Simulation summary

## MnFe$_{2}$B (manganese iron boride) (Pnma), (110) facet
r2SCAN results
E$_{vac}$ − E$_{F}$: 4.5 eV

## Cs$_{2}$K$_{2}$MgIn$_{2}$As$_{4}$ (Pbcm)
r2SCAN+rVV10 results
E$_{f}$: -0.7 eV per atom

## CsAsSeS5 (Pmn21)
r2SCAN+rVV10 results
mean atomic volume: 29 Å^3/atom

## Y$_{2}$GeWO$_{8}$ (I$\bar{4}$m2)
HSE06 results
calculated minimum vertical gap between the valence and conduction bands: 4.29 eV

## CdIn$_{2}$Te$_{4}$ (cadmium indium telluride) (P$\bar{4}$2m)
r2SCAN+rVV10 results
B$_{0}$: 31 GPa

## Mo-Fe-Pt compound MoFe$_{3}$Pt$_{4}$ (P4/mmm)
r2SCAN results
E$_{f}$: -0.3 eV per atom

## Na8Au2Te5Cl30 (P-1)
r2SCAN+rVV10 results
density: 3.16 g/cm3
cohesive energy: 2.73 eV per atom

## FeGe16Si6O44(PO4) (P1)
r2SCAN results
E$_{f}$: -2.1 eV per atom

## Hf$_{6}$W$_{3}$Mo$_{2}$Re$_{6}$Zn (R$\bar{3}$m), pair: Re W
a learned potential, in random cells that it relaxed and DFT didn't results
MLIP ordering energy (MLIP-relaxed cells, no DFT relaxation): -2 meV per atom

## Ca24Sn3TeO32 (Pm-3m)
r2SCANh results
calculated E$_{gap}$: 3.1 eV

## MoCr$_{3}$C$_{2}$N$_{2}$ (Fmm2)
r2SCAN results
B$_{0}$: 309 GPa

## HgS2Sc2Se2 (P-3m1)
r2SCAN+rVV10 results
density: 4.83 g/cm3
cohesive energy: 4.40 eV per atom

## CaIrO$_{3}$ (calcium iridium oxide) (P2$_{1}$/c), no spin
r2SCAN results
mean atomic volume: 11 Å^3/atom
lab value: CaIrO3 (Cmcm): volume 11.31 Å³/atom (293 K, diffraction)

## Ti5Ta3N8 (Im-3m), compare: mixture
LDA results
volume in the local-density approximation: 9.56 Å^3/atom
E$_{form}$ calculated within the LDA: -1.849 eV per atom

## Zn$_{8}$FeGa$_{3}$O$_{9}$N$_{3}$(010) surface (P1)
r2SCAN results
remark: on the ZnFeO2 side of (010), O next to Fe, H to O
DFT-r2SCAN energy of side-by-side H$_{2}$O dissociation products: -0.66 eV

## AgAsO$_{3}$ (P6$_{3}$22)
r2SCAN results
E$_{f}$: -1.0 eV per atom

## wurtzite-kesterite Ag$_{2}$ZnSiS$_{4}$
r2SCAN results
vertical energy gap from the conduction band edge to the next band up: 1.11 eV
minimum VB1–VB2 splitting over states near the VBM: 0.19 eV
smallest principal effective mass of holes: 0.93 mₑ
largest principal effective mass of holes: 1.64 mₑ
depth of the highest opposite-spin valence state below the valence band maximum: 0.00 eV
energy separation to the next band at the valence band maximum: 0.31 eV

## Ca2Au2O7 (Imma)
HSE06 results
calculated E$_{gap}$: 1.4 eV

## La$_{6}$Ce$_{3}$N$_{10}$ (lanthanum cerium nitride) (Cm)
r2SCAN results
E$_{f}$: -1.5 eV per atom

## Y$_{2}$Th$_{3}$Pa$_{2}$Ge$_{2}$Si$_{11}$ (Pm)
r2SCAN results
density: 7.34 g/cm3
cohesive energy: 5.51 eV per atom
N(E$_{F}$): 0.549 per eV per atom

## Ba$_{3}$PbZrO$_{7}$ (barium lead zirconium oxide) (I4mm), (100) facet
r2SCAN results
surface formation energy: 0.9 J/m²

## Y$_{3}$O$_{4}$I (P4/mmm)
r2SCAN results
density: 5.27 g/cm3
formation energy with respect to competing phases: 123 meV per atom
cohesive energy: 6.55 eV per atom

## Be$_{2}$GaAlSbAsTe$_{2}$ (P2$_{1}$)
r2SCAN+rVV10 results
density: 4.90 g/cm3
formation energy with respect to competing phases: 52 meV per atom
cohesive energy: 3.56 eV per atom

## LiNbO3-type ZnSnO$_{3}$
r2SCAN results
net magnetic moment μ: 0.0 μ_B/atom